In the lab, BN (hexagonal (layered), P63/mmc) shows a smallest direct gap of 6.42 eV (film, 300 K, photocurrent excitation spectroscopy). hexagonal BN (ε_biax = -1% in the (0001) plane) was studied in HSE06@PBE, where its calculated minimum vertical band gap equals 4.926 eV.